Al3Fe2Ru (P4/mmm) by DFT-r2SCAN (remark: doubtful: it relaxed to a cell whose proportions differ from the given one's by over 8%) -> net magnetization 0.67 Bohr magnetons per atom
AlGaSTeSe (P1) by DFT-HSE06 -> mean atomic volume 27.0 Å3/atom
iron palladium (R-3m) by EAM (force field) -> mean atomic volume 13.3 Å3/atom
simple cubic silicon, biaxial ε∥ = +0.75%, (001) plane by AM05 (remark: doubtful: the k-mesh, or the interpolation on it, may be too coarse) -> mean atomic volume 16.0 Å3/atom; vs experiment: unstrained Si (Fd-3m): volume 20.02 Å³/atom (300 K, diffraction)
Gd3Se2F4 (I4/mmm) by DFT-HSE06 -> calculated band gap 0.00 eV
IrRuCa2O6 (C2/m) by DFT-PBEsol (remark: doubtful) -> formation energy per atom -1.84 eV/atom
FeCo5Pd (R3m) by DFT-r2SCAN (remark: doubtful: it includes the strain energy of another functional's geometry) -> formation energy per atom 0.06 eV/atom
ordered Mg0.5Cd0.5Mn2SSe2 (P1) by DFT-PBEsol (remark: not the ground state) -> highest spin magnetic moment among all atomic sites 4.288 μB
C10H6Te2 (P-1), biaxial ε∥ = -2.4%, (001) plane by PET-OMAD-S+D3(BJ) (machine-learned potential) -> mean atomic volume 11.2 Å3/atom; vs experiment: unstrained C10H6Te2 (P-1): volume 13.11 Å³/atom (298 K, diffraction)
AlNiMn6 (Pm-3) by MS-PBEl -> calculated band gap 0.00 eV
Nb2Fe7 (Fmmm) by DFT-PBEsol -> mean atomic volume 12.1 Å3/atom
SiP2O7 (P63/m) by DFT-PBEsol -> lowest zone-center optical phonon frequency (negative if imaginary) 94.71 cm⁻¹, average electronic part of the relative permittivity 2.635, static refractive index n(0) averaged over directions 1.623, double refraction (ne − no) 0.002
HfYNO2 (I212121), external pressure of 5 GPa by DFT-HSE06 -> electron effective mass m* 0.53 m_e
Pb2Cd3SeTe4 (I4mm), at 3 GPa by DFT-PBEsol -> mean atomic volume 27.3 Å3/atom
Fe2V3 (P4/mmm) by DFT-PBEsol -> electronic DOS in a window of about ±0.2 eV centered on the Fermi energy 1.220 states/eV per atom, highest spin magnetic moment among all atomic sites 0.956 μB
RuCo2NiRhAl5 (Amm2) by DFT-r2SCAN -> calculated density 6.994 g/cm3, average distance from each atom to its closest neighbor 2.477 angstrom, unit cell dimension a 2.965 angstrom, b-axis length 4.064 angstrom, lattice parameter c 20.31 angstrom, mean distance between the rhodium site and the 14 closest atoms 2.692 angstrom